Computed values

1. Ca2GeTe4 (Pnma): r²SCAN+rVV10 volume 35.7 Å³ per atom
2. monoclinic Na2YIrO6 (P2_1/c, monoclinic): r2SCAN volume 12.6 Å³ per atom
3. monoclinic Tl6IBr5 (C2/m, monoclinic): r²SCAN+rVV10 volume 36.9 Å³ per atom
4. orthorhombic MnTaTe5 (Cmcm, orthorhombic): r²SCAN+rVV10 volume 28.0 Å³ per atom
5. Ba3In11 (Immm): r2SCAN volume 30.1 Å³ per atom
6. orthorhombic V4Si2C (Pbam, orthorhombic): r2SCAN volume 12.2 Å³ per atom
7. BaCd11 (I41/amd): r2SCAN volume 23.5 Å³ per atom
8. tetragonal CuAmOTe (P4/nmm, tetragonal): r2SCAN volume 19.7 Å³ per atom
9. orthorhombic V2MnGa (Immm, orthorhombic): r2SCAN volume 13.8 Å³ per atom
10. rhombohedral KLiBe2Cl6 (R-3, rhombohedral): r²SCAN+rVV10 volume 24.1 Å³ per atom
11. L21 ErAg2In: r2SCAN volume 20.5 Å³ per atom [expt.: volume 20.37 Å³/atom (diffraction)]
12. hexagonal Gd6CoTe2 (P-62m, hexagonal): r²SCAN+rVV10 volume 26.9 Å³ per atom
13. monoclinic Gd3Lu13O24 (C2, monoclinic): r2SCAN volume 14.2 Å³ per atom
14. tetragonal MgTl2Pb (P4/nmm, tetragonal): r2SCAN volume 28.2 Å³ per atom
15. tetragonal HfNb2Al2 (P4/mbm, tetragonal): r2SCAN volume 17.8 Å³ per atom
16. orthorhombic LaNiCuGa5 (Imm2, orthorhombic): r2SCAN volume 17.1 Å³ per atom
17. monoclinic KMn2InCl8 (C2/m, monoclinic): r²SCAN+U+rVV10 volume 26.2 Å³ per atom
18. monoclinic SnIr3Te5 (P2/m, monoclinic): r2SCAN volume 23.8 Å³ per atom
19. monoclinic Sr4Pd2Bi5 (P2/m, monoclinic): r²SCAN+rVV10 volume 31.3 Å³ per atom
20. cubic ScZrNiIr (F-43m, cubic): r2SCAN volume 16.7 Å³ per atom
21. Rb2Ge3Br8 (C2/m): r²SCAN+rVV10 volume 34.9 Å³ per atom
22. orthorhombic La4AgN2 (Cmcm, orthorhombic): r2SCAN volume 24.1 Å³ per atom
23. orthorhombic Zr6InGa3 (Cmcm, orthorhombic): r2SCAN volume 20.8 Å³ per atom
24. trigonal TlCdSeCl (P3m1, trigonal): r²SCAN+rVV10 volume 30.3 Å³ per atom
25. monoclinic Sr2GeS8O28 (P2_1/c, monoclinic): r2SCAN volume 14.4 Å³ per atom
26. tetragonal La2MnZnC (P4/mmm, tetragonal): r2SCAN volume 22.3 Å³ per atom
27. trigonal RbNaOsF6 (P312, trigonal): r2SCAN volume 18.5 Å³ per atom
28. triclinic C15H10Cl2O (P-1, triclinic): r²SCAN+rVV10 volume 10.5 Å³ per atom
29. orthorhombic Fe5Pt6Ga (Immm, orthorhombic): r2SCAN volume 14.1 Å³ per atom
30. K2PaIrO6 (Fm-3m): r2SCAN volume 14.0 Å³ per atom
31. orthorhombic Sr2NiGa3 (Pmm2, orthorhombic): r2SCAN volume 24.4 Å³ per atom
32. monoclinic LiWP2O7 (P2_1, monoclinic): r²SCAN+U volume 12.7 Å³ per atom